Simulation summary

PET-OMAD-S+D3(BJ) (machine-learned potential) predicts that rhombohedral Sb<sub>2</sub>Se<sub>3</sub> (space group R-3m, No. 166) has a c<sub>44</sub> of 38.17 GPa and a Hill-averaged Poisson ratio of 0.297.
PBE predicts that SrLaScO<sub>4</sub> (space group I4mm, No. 107) has a V/N of 15 Å3/atom.
PBE+D3(BJ) predicts that SrAgAs (space group P6<sub>3</sub>/mmc, No. 194) (uniaxial strain ε = +2.4% along [1-100]) has a theoretical band gap of 0.0 eV.
r²SCAN+D3(BJ) predicts that MoTe<sub>4</sub>Br (space group P-1, No. 2) (at 4 gigapascals) has a maximum first-shell bond length around bromine of 3.073 Å and a volumetric strain of -11.16 %.
revPBE gives AuCu<sub>2</sub> (space group P-3m1, No. 164) (uniaxial strain ε = -2% along [0001]) (remark: doubtful) a strain energy per atom of 2.608 meV atom⁻¹.
PBEsol gives VMnFe<sub>4</sub> (space group P-6m2, No. 187) (biaxial ε<sub>∥</sub> = +3%, (0001) plane) (remark: doubtful) a perpendicular strain ε<sub>⊥</sub> along the (0001) normal of -1.611 %.
PBEsol predicts that a two-dimensional crystal of ordered Sn<sub>0.5</sub>Ge<sub>0.5</sub>SSe (remark: doubtful) has an electron affinity χ of 5.7 eV.
LDA gives Sr<sub>3</sub>Ru<sub>2</sub>SnO<sub>9</sub> (space group P4/mmm, No. 123) a DOS within ~0.4 eV of E<sub>F</sub> of 0.632 states/eV per atom and a highest spin magnetic moment among all atomic sites of 0.000 μ_B.
PET-OMAD-S+D3(BJ) (machine-learned potential) gives Hg2SSe (space group P-4m2) a formation energy per atom of -0.2 eV atom⁻¹.
PBE predicts that Fe<sub>2</sub>Co<sub>3</sub>Pd<sub>3</sub> (space group P-4m2, No. 115) has a mass density of 9.718 g/cc, an average nearest-neighbour interatomic distance of 2.583 Å, a cell parameter a of 3.746 Å, a lattice parameter c of 7.399 Å and a mean distance between the palladium site and the 12 closest atoms of 2.653 Å.
PBEsol predicts that La2I3Br3 (space group P-6) (-1% biaxial strain in the (11-20) plane) has an electron effective mass m* of 1.61 m₀.
optB88-vdW predicts that tetragonal PbTiO<sub>3</sub> (remark: without LO-TO splitting) has a highest phonon wavenumber at q = 0 (without LO–TO splitting) of 620 1/cm. Experiment gives PbTiO3 (P4mm) a highest zone-centre phonon of 626.8 cm⁻¹ (tetragonal perovskite, ceramic, 300 K, unpolarised Raman).
rev-vdW-DF2 predicts that InCrBr<sub>3</sub> (space group P2<sub>1</sub>/c, No. 14) (remark: doubtful: the gap is so narrow that the bands may be inverted) has an electron effective mass m* of 1.08 m₀.
PBE0@PBE predicts that wurtzite ZnSe (space group P6<sub>3</sub>mc, No. 186) has a theoretical band gap of 3.1 eV. Experiment gives it a band gap of 2.8 eV (wurtzite).
PW91 gives LuIn<sub>3</sub> (space group Pm-3m, No. 221) a DOS within ~0.2 eV of E<sub>F</sub> of 0.408 states/eV per atom.
MACE-MPA-0 (machine-learned potential) gives ordered Hf<sub>0.25</sub>Ti<sub>0.75</sub>O<sub>2</sub> (space group Immm, No. 71) a lowest zone-center optical phonon frequency (negative if imaginary) of -127.7 1/cm.
GW (G₀W₀@PBE) gives SnSi<sub>5</sub>Ge<sub>6</sub> (space group P-4m2, No. 115) a theoretical lowest direct bandgap of 0.741 eV.
GFN1-xTB (tight binding) gives TiO2(B) (space group C2/m) (remark: doubtful) an electron effective mass m* of 2.45 m₀. When TiO2 (anatase, I41/amd) is measured, the electron mass is 1 m_e (approximate).
LDA predicts that ordered Ga<sub>0.25</sub>In<sub>0.75</sub>N (space group P3m1, No. 156) ([11-20]–[0001] shear strain: +3.6%) has a theoretical band gap of 0.0 eV.
PBE gives Pb3S2Te (space group P-3m1) a lowest zone-center optical phonon frequency (negative if imaginary) of 19.53 1/cm.
PBEsol predicts that Li<sub>3</sub>Ge (space group Fm-3m, No. 225) (in the In<sub>3</sub>Ge lattice) (remark: doubtful) has a DOS within ~0.2 eV of E<sub>F</sub> of 0.511 states/eV per atom.
PET-OMat-S (machine-learned potential) predicts that ordered Hf<sub>1.5</sub>Zr<sub>0.5</sub>CN (space group C2/m, No. 12) has a V/N of 12 Å3/atom.
PBE predicts that a sheet of SnSe2 has an ionization potential of 5.9 eV.
GW (G₀W₀@PBEsol) gives Cd2ZnF6 (space group P-3m1) a theoretical band gap of 5.4 eV.
LDA predicts that ferruccite (NaBF4) (space group Cmcm) has a V/N of 11 Å3/atom. When it is measured, the volume is 12.11 Å³/atom (diffraction).
SCAN predicts that In<sub>2</sub>GeSiO<sub>7</sub> (space group Cm, No. 8) (biaxial ε<sub>∥</sub> = -1.5%, (001) plane) has an electron effective mass m* of 0.32 m₀.
HSE06@PBE predicts that Hf2ZrS6 (space group C2/m) (-1% biaxial strain in the (001) plane) has a theoretical band gap of 1.6 eV.
PET-OMAD-S (machine-learned potential) predicts that Ti (space group P6/mmm) (+1% uniaxial strain along [11-20]) has a V/N of 17 Å3/atom. In the lab, unstrained Ti (P63/mmc) shows a volume of 17.66 Å³/atom (diffraction).
PBE gives Na<sub>2</sub>TlAlCl<sub>6</sub> (space group P4/mmm, No. 123) a DOS within ~0.2 eV of E<sub>F</sub> of 0.070 states/eV per atom.
rVV10 gives ordered GeS<sub>0.25</sub>Se<sub>0.75</sub> (space group Pm, No. 6) (uniaxial strain ε = +2.4% along [100]) a cell parameter a of 4.616 Å, a lattice constant b of 3.852 Å, a lattice parameter c of 11.07 Å, a mass density of 4.719 g/cc, an average nearest-neighbour interatomic distance of 2.564 Å and a d<sub>min</sub>(Se–first shell) of 2.610 Å.
PBE predicts that SnWO<sub>5</sub> (space group Pmn2<sub>1</sub>, No. 31) has an electron effective mass m* of 0.72 m₀.
PBEsol gives a sheet of NaGaSSe (remark: doubtful) a work function φ of 6.4 eV.